Calculated properties

crystal; symmetry; system; functional; result; observed
MgHgZn3Te5; Cm; -; r2SCAN meta-GGA; "lattice parameter a 7.678 Å; lattice parameter b 4.433 Å; unit-cell edge length c 18.36 Å"; -
monoclinic Zn7S2Se5; Cm, #8; -; r2SCAN meta-GGA; "lattice parameter a 6.842 Å; lattice parameter b 3.950 Å; unit-cell edge length c 22.69 Å"; -
tetragonal WV2O6; P4_2/mnm, #136; substitutional aluminum impurity at the vanadium site (Al_V), 1 out of 8; r2SCAN meta-GGA; "lattice parameter a 4.599 Å; unit-cell edge length c 8.856 Å; mean dopant-site bond length (CN = 6) 1.919 Å; ΔV/V (per-atom volumes) -1.074 %"; -
orthorhombic Mg5YPt; Cmcm, #63; substitutional nickel impurity at the platinum site (Ni_Pt), 1 out of 6; r2SCAN meta-GGA; "lattice parameter a 4.280 Å; lattice parameter b 10.05 Å; unit-cell edge length c 14.26 Å; mean dopant-site bond length (CN = 9) 2.805 Å; ΔV/V (per-atom volumes) -0.489 %"; -
FeSb2O6; -; (100)-oriented slab, slab thickness of about 9 Å; DFT (PBEsol); "lattice parameter a 4.697 Å; lattice parameter b 9.448 Å; mean nearest-neighbor separation 1.967 Å; out-of-plane distance between the outermost atoms 8.959 Å"; -
BaSrSi; Pnma; -; r2SCAN meta-GGA; "lattice parameter a 8.597 Å; lattice parameter b 5.251 Å; unit-cell edge length c 9.613 Å"; -
hexagonal Ba5Al6; P-6m2, #187; substitutional strontium impurity at the barium site (Sr_Ba) (16-fold site), 1 out of 15; r2SCAN meta-GGA; "lattice parameter a 6.066 Å; unit-cell edge length c 11.23 Å; mean dopant-site bond length (CN = 16) 3.945 Å; ΔV/V (per-atom volumes) -0.634 %"; -
orthorhombic Co7Pd3Ni2; Amm2, #38; -; DFT (PBEsol); "lattice parameter a 8.170 Å; lattice parameter b 2.576 Å; unit-cell edge length c 13.21 Å"; -
Ru3Ga2Al; -; (010)-oriented slab, thickness ≈ 13 Å, indexed as {110} in the underlying cubic cell; DFT (PBEsol); "lattice parameter a 2.990 Å; lattice parameter b 4.215 Å; mean nearest-neighbor separation 2.562 Å; out-of-plane distance between the outermost atoms 10.66 Å"; -
Hf5SSe9; P1; Te substituting for Se (site 7 of 9), 1 in 18; r²SCAN+D3(BJ); "lattice parameter a 3.751 Å; lattice parameter b 6.235 Å; unit-cell edge length c 16.29 Å; mean dopant-site bond length (CN = 3) 2.861 Å; ΔV/V (per-atom volumes) 1.532 %"; -
Ti4C2SbP; P-6m2; -; r2SCAN meta-GGA; "lattice parameter a 3.208 Å; unit-cell edge length c 12.33 Å; calculated density 5.566 g/cc; mean nearest-neighbor separation 2.296 Å; shortest interatomic distance 2.147 Å"; -
CsAlTe2; C2/c; -; HSE06 hybrid DFT; "lattice parameter a 8.453 Å; lattice parameter b 13.45 Å; unit-cell edge length c 6.574 Å; calculated density 4.021 g/cc; mean nearest-neighbor separation 2.978 Å; conventional unit cell angle β 113.5 °"; -
TcCl3; C2/m; -; r²SCAN+rVV10; "lattice parameter a 6.047 Å; lattice parameter b 9.480 Å; unit-cell edge length c 6.230 Å"; -
hexagonal BaAlBO3F2; P6_3/m, #176; -; HSE06 hybrid DFT; "lattice parameter a 4.889 Å; unit-cell edge length c 9.481 Å"; a = 4.882, c = 9.398 Å (diffraction)
tetragonal scheelite BiVO4; -; substitutional niobium impurity at the vanadium site (Nb_V), 1 out of 4; r2SCAN meta-GGA; "lattice parameter a 5.193 Å; unit-cell edge length c 11.52 Å; mean dopant-site bond length (CN = 4) 1.866 Å; ΔV/V (per-atom volumes) 1.908 %"; -
triclinic Si6CSn4Ge; P1, #1; -; r2SCAN meta-GGA; "lattice parameter a 5.636 Å; lattice parameter b 6.892 Å; unit-cell edge length c 8.016 Å"; -